Sn2PbSrO6 (P4/mmm) was studied in PBEsol, where its E_f equals -1.85 eV/atom.

NbScSr4Se8 (C2/m) was studied in PET-OMAD-S (machine-learned potential), where its average volume per atom equals 28.0 Å3/atom.

Within SevenNet-l3i5 (machine-learned potential), ScInGaN3 (Cm) is found to have an average volume per atom of 14.1 Å3/atom.

GeSi2N4 (P2_1/m) (-2% biaxial strain in the (001) plane) was studied in GFN1-xTB (tight binding), where its energy difference ΔE with respect to the unstrained lattice equals 9.179 meV atom⁻¹ and its average in-plane stress (σxx + σyy)/2 (tensile > 0) equals -6.315 GPa.

rhenium trioxide (P6_322) (+1.5% biaxial strain in the (0001) plane) was studied in PBE, where its near-Fermi-level density of states (DOS, window half-width ≈ 0.2 eV) equals 0.222 states/eV per atom, its energy difference ΔE with respect to the unstrained lattice equals 4.831 meV atom⁻¹ and its average in-plane stress (σxx + σyy)/2 (tensile > 0) equals 4.572 GPa.

Within PBEsol, Sr2Na2CS (P-6) (+3% uniaxial strain along [0001]) is found to have an average volume per atom of 21.8 Å3/atom.

KBr (Fm-3m) (on the lattice of KCl) was studied in PBE, where its average ε∞ equals 2.688, its zero-frequency electronic refractive index (directional average) equals 1.640 and its optical anisotropy Δn (ne − no) equals 0.000. Experimentally, unstrained KBr (Fm-3m) has an electronic permittivity of 2.35 (290 K) and a refractive index of 1.56 (at 632 nm).

Within PBE, PtIrTa5Nb (Pmm2) (+2% biaxial strain in the (100) plane) is found to have an average volume per atom of 17.9 Å3/atom.

Within SevenNet-0 (machine-learned potential), Co2MoHfSi2 (Pmc2_1) is found to have a lowest optical phonon frequency at Γ (imaginary shown as negative) of 90.68 cm⁻¹.

ZrCu (Pm-3m) (+1.5% biaxial strain in the (111) plane) was studied in PET-OMat-S (machine-learned potential), where its lowest optical phonon frequency at Γ (imaginary shown as negative) equals 144.0 cm⁻¹.

Within PET-OMAD-S (machine-learned potential), alpha-Si3N4 (P31c) is found to have an average volume per atom of 10.5 Å3/atom. When it is measured, the volume is 10.49 Å³/atom (diffraction).

CdMg5O6 (C2/m) was studied in PBEsol, where its shortest bond length from Cd to its first coordination sphere equals 2.256 Å and its maximum distance from Cd to its first-shell neighbors equals 2.285 Å.

Within r2SCAN, Ti3NbO8 (C2/m) is found to have a magnetic moment per atom of 0.07 μB/atom.

Within LDA, InCu (R-3m) is found to have an average volume per atom of 16.6 Å3/atom.

NaMn2F6 (P321) was studied in PBE+U, where its magnetic moment per atom equals 1.00 μB/atom.

Within PBEsol, FeTa3S6 (P6_322) is found to have an average volume per atom of 15.9 Å3/atom.